First-principles data

TaReS4 [P-6m2], at 2 GPa / rev-vdW-DF2 / volume 17.8 Å3/atom
Hf2Nb3N5 [R-3m] / PET-MAD-S 1.6 (machine-learned potential) / frequency of the lowest Γ-point optical mode (negative values denote imaginary frequencies) 78.50 cm⁻¹
SnSc2Te4, atomically thin sheet / r2SCAN+SOC (remark: doubtful: it includes the strain energy of another functional's geometry) / formation enthalpy -1.03 eV atom⁻¹
BiLaO3 [R3c] / DFT-PBEsol / theoretical minimum direct band gap 3.276 eV
KMgSb [P4/nmm], -3% biaxial strain in the (001) plane / DFT (LDA) (remark: doubtful) / frequency of the lowest Γ-point optical mode (negative values denote imaginary frequencies) 77.39 cm⁻¹
SnSi11 [P3m1], -0.75% biaxial strain in the (0001) plane / DFT-PBEsol / volume 20.8 Å3/atom
CuAu-ordered Ga0.5Al0.5N [P-4m2], -1% biaxial strain in the (001) plane / vdW-DF (remark: without LO-TO splitting) / top zone-centre optical mode 674 cm⁻¹
LaOBiS2, atomically thin sheet, +2% biaxial strain in its plane / HSE06@PBE / conduction band minimum below the vacuum level 4.32 eV
η-AuSn4 [Ccce], -0.5% biaxial strain in the (001) plane / DFT-r2SCAN / volume 25.4 Å3/atom; vs experiment: unstrained AuSn4 (Aea2): volume = 24.84 Å³/atom (diffraction)
MoReS3Te [P3m1], at 2 GPa / PBE+D3(BJ) / volume change -3.784 %
NiCuZn2 [Pmmm] / PET-OMat-S (machine-learned potential) / bulk modulus K 129 GPa
KLiO8I2 [R-3m], at 2.5 GPa / DFT-PBEsol (remark: doubtful) / mh* (harmonic average over directions) 2.404 mₑ
MgAl2H8, sheet, +1.5% biaxial strain in its plane / LAK / electron band mass 0.40 mₑ
InS, atomically thin sheet / PET-OMAD-S (machine-learned potential) (remark: without LO-TO splitting) / top zone-centre optical mode 288 cm⁻¹
tetragonal TlInTe2 [I4/mcm] / optB88-vdW / volume 34.6 Å3/atom; vs experiment: volume = 32.38 Å³/atom (diffraction)
ZrTi2Cr2N5 [R3m], +3% uniaxial strain along [0001], other dimensions held / DFT-PBE / magnetic moment per atom 0.46 μB/atom
CoNiSi2 [Pmm2], -1.5% uniaxial strain along [001] / DFT-PBEsol / near-Fermi-level density of states (DOS, window half-width ≈ 0.2 eV) 0.404 states/eV per atom / mean Fermi velocity ⟨vF⟩ 3.702 10⁵ m/s / spin polarization near the Fermi level -22.45 % / largest atomic spin magnetic moment 0.274 μB / strain energy Es 2.860 meV/atom / applied uniaxial stress (σ > 0 for tension) -5.494 GPa
TiWAl4 [Amm2] / PW91 / volume 15.8 Å3/atom
ordered ZnSe0.4Te0.6 [I-4m2], -1.5% uniaxial strain along [001] / DFT-PBE / average lateral strain 0.534 %
Au2I3 [R-3c], at 8 GPa / DFT-PBE (remark: doubtful) / lattice constant c 19.71 Å
Nb2O5 [Pmm2], -1.6% biaxial strain in the (010) plane / DFT-PBEsol / theoretical minimum direct band gap 2.099 eV; vs experiment: unstrained Nb2O5 (orthorhombic, Pbam): band gap = 3.5 eV
ordered InP0.5As0.5 [Pm] / DFT-PBEsol / bulk modulus K 60 GPa
Hf4Cr5Mn3 [P63/mmc] / DFT-PBE / magnetic moment per atom 0.00 μB/atom
SrCuO2 [Cmcm], -1% biaxial strain in the (001) plane / PBE+D3(BJ) / near-Fermi-level density of states (DOS, window half-width ≈ 0.2 eV) 0.177 states/eV per atom
HfTi5N6 [C2/m], +1.6% uniaxial strain along [100] / MACE-MPA-0 (machine-learned potential) / volume 10.1 Å3/atom
Er2YMn2Ge2 [Pbcm] / DFT-PBE / formation enthalpy -0.44 eV atom⁻¹
HfSnSi2O8 [Immm] / DFT-PBEsol / mh* (harmonic average over directions) 1.533 mₑ
MgY2CrO6 [P21/c] / PBE+U / volume 11.3 Å3/atom
MgSiAs2 [Pna21] / DFT-PBEsol / bulk modulus K 62 GPa
GeSi3O8 [P321], -1% biaxial strain in the (0001) plane / rigid-ion Morse (force field) / strain energy Es 1.258 meV/atom / mean in-plane stress σ∥ (positive = tensile) -1.261 GPa
ZnInAlO4 [Imma] / PBE0@PBE / theoretical minimum direct band gap 4.506 eV
RuAg [P4/mmm] / PW91 (remark: doubtful) / magnetic moment per atom 0.21 μB/atom